rock-salt GeSe [Fm-3m] was studied in DFT-PBE, where its Hill-averaged shear modulus GH equals 44.31 GPa, its Hill-averaged Young's modulus equals 106.1 GPa, its c11 equals 160.3 GPa, its c12 equals 7.46 GPa, its c44 equals 30.25 GPa and its Poisson's ratio (Hill) equals 0.197.
Within PET-OMat-S (machine-learned potential), TaNbC2 [P-6m2] is found to have a Hill-averaged shear modulus GH of 188.3 GPa, a Hill-averaged Young's modulus of 463.8 GPa, a c11 of 523.0 GPa, a c12 of 135.9 GPa, a c13 of 171.5 GPa and a c33 of 601.1 GPa.
Within DFT (LDA), diamond-cubic Ge [Fd-3m] is found to have a Hill-averaged shear modulus GH of 55.07 GPa, a Hill-averaged Young's modulus of 132.0 GPa, a c11 of 127.9 GPa, a c12 of 45.32 GPa and a c44 of 66.76 GPa. As measured, it has a shear modulus of 54.8 GPa, a Young's modulus of 131.7 GPa (298 K), a C11 of 129.2 GPa (diamond, single crystal), a C12 of 48 GPa (diamond) and a C44 of 67.1 GPa (single crystal, 298 K).
SnS [Pnma] was studied in DFT-PBEsol, where its Hill-averaged shear modulus GH equals 24.63 GPa, its Hill-averaged Young's modulus equals 60.89 GPa, its Poisson's ratio (Hill) equals 0.236, its polycrystalline P-wave velocity equals 3.657 km/s and its polycrystalline shear wave velocity equals 2.149 km/s. In experiments on it, the shear modulus is 23.11 GPa (polycrystal, 97% dense, ultrasonic speeds), the Young's modulus is 39.6 GPa (ultrasonic pulse echo), the Poisson's ratio is 0.251 (polycrystal, 97% dense, ultrasonic longitudinal and transverse speeds), the longitudinal speed of sound is 3715 m/s (ultrasonic pulse echo) and the transverse speed of sound is 1701 m/s (ultrasonic pulse echo).
Within SevenNet-l3i5+D3(BJ) (machine-learned potential), ordered Cd0.75Hg0.25Se0.5Te0.5 [P3m1] is found to have a Hill-averaged shear modulus GH of 10.03 GPa, a Hill-averaged Young's modulus of 27.86 GPa, a c11 of 54.18 GPa, a c12 of 38.77 GPa, a c13 of 30.10 GPa and a c33 of 68.98 GPa.
Tl2Na3Ag3Se4 [Cm] was studied in MACE-MPA-0 (machine-learned potential), where its Hill-averaged shear modulus GH equals 5.87 GPa and its Hill-averaged Young's modulus equals 15.87 GPa.
Within DFT (r2SCAN), NaCl-type MgTe is found to have a Hill-averaged shear modulus GH of 34.22 GPa, a Hill-averaged Young's modulus of 83.76 GPa, a Poisson's ratio (Hill) of 0.224, a polycrystalline P-wave velocity of 4.474 km/s, a polycrystalline shear wave velocity of 2.669 km/s and a Debye temperature from elastic constants of 295.9 K.
HfTa2Nb2N5 [I4mm] was studied in MACE-MPA-0 (machine-learned potential), where its Hill-averaged shear modulus GH equals 110.8 GPa, its Hill-averaged Young's modulus equals 299.4 GPa, its c11 equals 503.0 GPa, its c12 equals 327.6 GPa, its c13 equals 231.8 GPa and its c33 equals 452.4 GPa.